Calculated properties

Within PET-OMat-S (machine-learned potential), intermetallic Sr₂RuPd₃Ga₄ [#115] is found to have an E_form of -0.61 eV per atom.
Within PET-OMat-S (machine-learned potential), intermetallic Ta₄RuCo₄Ni [#123] (remark: without LO-TO splitting) is found to have a highest-frequency Γ mode without LO–TO splitting of 208 cm^-1.
Within DFT (PBEsol), K₂MnCl₄Br₂ [#139] (remark: doubtful) is found to have a directional harmonic mean hole mass ⟨1/mh*⟩⁻¹ of 1.171 mₑ.
Within r2SCAN meta-GGA, the plutonium silicide PuSi₃ [#123] is found to have an E_form of -0.35 eV per atom.
Within r2SCAN meta-GGA, CaZnTi4O8 [Amm2] is found to have an E_form of -2.94 eV per atom.
Within r2SCAN meta-GGA, B₆NP₄As [#156] is found to have an effective mass of electrons of 0.29 mₑ.
InSbSeTe2 [C2] was studied in r2SCAN meta-GGA (remark: doubtful: it includes the strain energy of another functional's geometry), where its E_form equals -0.22 eV per atom.
Within MACE-MPA-0 (machine-learned potential), Fe2Al3 [I4/mmm] is found to have a volume of 12.2 Å³/atom.
Within SCAN+rVV10, C₅N₄ [#161] (sheared by +6.75% between the [11̄00] and [112̄0] axes) (remark: doubtful: the result may owe much to the strain of another method's geometry) is found to have an effective mass of electrons of 2.40 mₑ.
Within DFT-LDA, Pd2In [Pnma] is found to have a calculated band gap of 0.00 eV.
Within r2SCAN meta-GGA, hcp indium is found to have a volume of 26.5 Å³/atom. As measured, In (I4/mmm) has a volume of 26.02 Å³/atom (diffraction).
Within PET-OMAD-S (machine-learned potential), the magnesium cadmium mercury selenide MgCdHg₂Se₄ [#25] (remark: without LO-TO splitting) is found to have a highest-frequency Γ mode without LO–TO splitting of 274 cm^-1.
AlB₂N₃ [#12] (external pressure of 1.5 GPa) was studied in r2SCAN+rVV10, where its longest N–neighbour distance in the first coordination sphere equals 1.513 Å and its relative change in volume ΔV/V0 equals -3.597 %.
intermetallic Rb₃CsAg₂Bi₂ [#6] was studied in DFT (PBEsol), where its E_form equals -0.30 eV per atom.
lead orthosilicate [#62] (external pressure of 7.5 GPa) was studied in DD-RSH-CAM, where its calculated band gap equals 4.75 eV.
NaOsOBr₄ [#12] was studied in r2SCAN+D3(BJ), where its ρ equals 5.491 g/cm3, its average nearest-neighbor distance equals 2.396 Å, its unit cell dimension a equals 13.02 Å, its unit-cell parameter b equals 3.681 Å, its lattice parameter c equals 7.261 Å and its conventional unit-cell parameter β equals 107.4 °.
PbTaNbV₂O₁₁ [#160] (+2% biaxial strain parallel to (0001)) was studied in PET-MAD-S 1.6 (machine-learned potential), where its E_strained − E_unstrained equals 6.823 meV/atom and its mean in-plane normal stress in the tension-positive convention equals 3.596 GPa.
Ba₂Pd₆GeAs [#166] was studied in HSE12s+SOC, where its volume equals 21.8 Å³/atom.
intermetallic Pt₃In₂ [#194] (-3% uniaxial strain parallel to [11̄00]) was studied in r2SCAN meta-GGA, where its volume equals 18.7 Å³/atom.
Within DFT (PBEsol), intermetallic La₄RhAg₃ [#25] (-0.75% biaxial strain parallel to (100)) is found to have a density of states within about 0.2 eV of the Fermi energy of 0.930 states/eV per atom, an E_strained − E_unstrained of 0.738 meV/atom and a mean in-plane normal stress in the tension-positive convention of -0.530 GPa.
Within r2SCAN meta-GGA, Sr₂Ge₃Se₈ [#12] (external pressure of 4 GPa) is found to have a volume of 25.1 Å³/atom.
nitrogen [#167] (sheared by +1.2% between the [11̄00] and [112̄0] axes) was studied in DD-RSH-CAM, where its calculated min. direct gap equals 15.02 eV. When N2 (Pa-3) is measured, the optical gap is 8.5 eV (film, 6 K, VUV absorption).
Within r2SCAN meta-GGA, the scandium aluminum gallium nitride Sc₅AlGaN₇ [#160] is found to have an E_form of -1.77 eV per atom.
Within r2SCAN+D3(BJ)-ATM, intermetallic Sr₅Cd [#123] is found to have an E_form of -0.11 eV per atom.